{"compound": "SnPb3S3Se", "space_group": "R3m, rhombohedral", "method": "PET-MAD-S 1.6 (machine-learned potential)", "ΔEf [eV atom⁻¹]": -0.62}
{"compound": "TaNb3CN", "space_group": "Imm2, orthorhombic", "method": "PBEsol", "remark": "without LO-TO splitting", "highest optical phonon frequency at Γ [1/cm]": 668}
{"compound": "PdCuZn", "space_group": "I4mm", "system": "on the lattice of PdAuZn", "method": "r2SCAN-L", "DOS near EF (about ±0.2 eV) [states/eV per atom]": 0.361, "average band velocity magnitude at EF [10⁵ m/s]": 7.273}
{"compound": "rock salt silver(I) iodide", "method": "PET-OMAD-S (machine-learned potential)", "VRH Poisson's ratio": 0.367, "polycrystalline longitudinal elastic wave velocity vl [km s⁻¹]": 2.850, "aggregate shear-wave velocity VS [km s⁻¹]": 1.305, "θD from the mean sound velocity [K]": 146.3, "expt.": "AgI (B3, F-43m): longitudinal speed of sound 2.28 km/s (polycrystal); AgI (phase not stated): transverse speed of sound 0.88 km/s (298 K), Debye temperature 135 K (300 K); AgI (β, P63mc): Poisson's ratio 0.4"}
{"compound": "Sn2NbS3Se3", "space_group": "P3m1, trigonal", "system": "P = 2 GPa", "method": "HSE06+D3(BJ)", "mean atomic volume [Å^3/atom]": 20.8}
{"compound": "WTiC", "space_group": "P-3m1, trigonal", "system": "lattice parameters set to WMoC values", "method": "PBEsol", "DOS near EF (about ±0.2 eV) [states/eV per atom]": 0.580, "Drude plasma energy ħω_p averaged over directions [eV]": 3.451, "intraband plasma energy for polarisation parallel to the basal plane [eV]": 3.834, "intraband plasma energy for polarisation parallel to the c axis [eV]": 2.515, "mean ρ0 × λ over crystal directions [10⁻¹⁶ Ω m²]": 12.95, "product of resistivity and electron mean free path in the ab plane [10⁻¹⁶ Ω m²]": 10.79}
{"compound": "Zr4PdAu", "space_group": "Cmmm, orthorhombic", "method": "PBEsol", "lowest Γ-point phonon frequency excluding acoustic modes (imaginary reported as negative) [1/cm]": 32.65}
{"compound": "MoZnAl2", "space_group": "I-4m2, tetragonal", "method": "r2SCAN+rVV10", "remark": "doubtful: the average over energy may be far from the value at the Fermi level itself, and can even change the other way", "DOS near EF (about ±0.2 eV) [states/eV per atom]": 0.116}
{"compound": "CdHgO2", "space_group": "P63/mmc", "method": "MACE-MPA-0 (machine-learned potential)", "lowest Γ-point phonon frequency excluding acoustic modes (imaginary reported as negative) [1/cm]": 19.71}
{"compound": "ordered SnS0.25Se0.25Te0.5", "space_group": "R-3m, rhombohedral", "system": "P = 1.5 GPa", "method": "LDA", "lowest Γ-point phonon frequency excluding acoustic modes (imaginary reported as negative) [1/cm]": 13.64}
{"compound": "EuIrGe2", "space_group": "R-3m, rhombohedral", "method": "HSE06", "remark": "doubtful: differences from other cells or methods may come from unequal k-meshes, smearings or other settings; without LO-TO splitting", "highest optical phonon frequency at Γ [1/cm]": 207}
{"compound": "D022 NbGa3", "system": "+1.6% [001] uniaxial strain", "method": "HSEsol", "lowest Γ-point phonon frequency excluding acoustic modes (imaginary reported as negative) [1/cm]": 90.41}
{"compound": "ordered Ga0.5Al0.5BAsP", "space_group": "Pm, monoclinic", "method": "LDA", "ΔEf [eV atom⁻¹]": -0.09}
{"compound": "CaYC4", "space_group": "Cmmm, orthorhombic", "method": "r2SCAN", "longest Y bond length in the first coordination shell [angstrom]": 2.718}
{"compound": "CdSnAsSb", "space_group": "R3m, rhombohedral", "method": "PBEsol", "remark": "metallic, and in good metals electrons carry most of the heat; the lattice part leaves out scattering by electrons, so may be too high", "lowest Γ-point phonon frequency excluding acoustic modes (imaginary reported as negative) [1/cm]": 35.17, "lattice thermal conductivity at room temperature, averaged over x, y and z [W/m-K]": 5.682, "κ_lat ⊥ c at room temperature [W/m-K]": 6.808, "c-axis κ_lat at room temperature [W/m-K]": 3.430, "average lattice thermal conductivity of the isotopically pure crystal at room temperature [W/m-K]": 5.763}
{"compound": "Sc3In3AlN7", "space_group": "R3m, rhombohedral", "method": "PBEsol", "single-crystal elastic constant C13 [GPa]": 100.1, "single-crystal elastic constant C33 [GPa]": 397.6, "single-crystal elastic constant C44 [GPa]": 101.1, "VRH Poisson's ratio": 0.253, "polycrystalline longitudinal elastic wave velocity vl [km s⁻¹]": 7.574, "aggregate shear-wave velocity VS [km s⁻¹]": 4.355}
{"compound": "WNbGe2", "space_group": "P-6m2", "method": "PBEsol", "K0 [GPa]": 187}
{"compound": "Pt5In", "space_group": "P-62m, hexagonal", "method": "r2SCAN", "a-axis lattice constant [angstrom]": 4.877, "c [angstrom]": 4.653, "volumetric mass density [g/cc]": 18.88, "average nearest-neighbor distance ⟨dNN⟩ [angstrom]": 2.793, "shortest Pt nearest-neighbour distance [angstrom]": 2.769, "longest Pt bond length in the first coordination shell [angstrom]": 2.912}
{"compound": "ordered InSn0.5Ge0.5Se2", "space_group": "P2/m, monoclinic", "method": "PBEsol", "ΔEf [eV atom⁻¹]": -0.36}
{"compound": "Sc4AsSe3", "space_group": "Cmmm, orthorhombic", "system": "(001) biaxial strain, ε∥ = +3%, ε⊥ = 0", "method": "HSE06", "lowest Γ-point phonon frequency excluding acoustic modes (imaginary reported as negative) [1/cm]": 80.23}
{"compound": "Fe3CoSn8", "space_group": "P422, tetragonal", "method": "r2SCAN", "remark": "not the ground state", "magnetic moment [μ_B/atom]": 0.64}
{"compound": "InBiO2", "space_group": "R-3m, rhombohedral", "method": "SG4", "lowest Γ-point phonon frequency excluding acoustic modes (imaginary reported as negative) [1/cm]": 51.39}
{"compound": "Mo", "space_group": "Im-3m", "system": "+1% uniaxial strain along [110], other dimensions held", "method": "revTPSS", "DOS near EF (about ±0.2 eV) [states/eV per atom]": 0.614, "average band velocity magnitude at EF [10⁵ m/s]": 7.931, "Drude plasma energy ħω_p averaged over directions [eV]": 8.473, "mean ρ0 × λ over crystal directions [10⁻¹⁶ Ω m²]": 6.253, "expt.": "Mo (Im-3m): product of resistivity and mean free path 7.7 10⁻¹⁶ Ω m² (film, 295 K, by Fuchs' model, Fuchs-Sondheimer fit of resistivity against thickness); unstrained Mo (Im-3m): plasma energy 5.78 eV (from infrared Drude fit, optical)"}
{"compound": "ordered AlP0.8Sb0.2", "space_group": "Imm2, orthorhombic", "method": "M06-SX", "computed Eg (direct) [eV]": 1.180}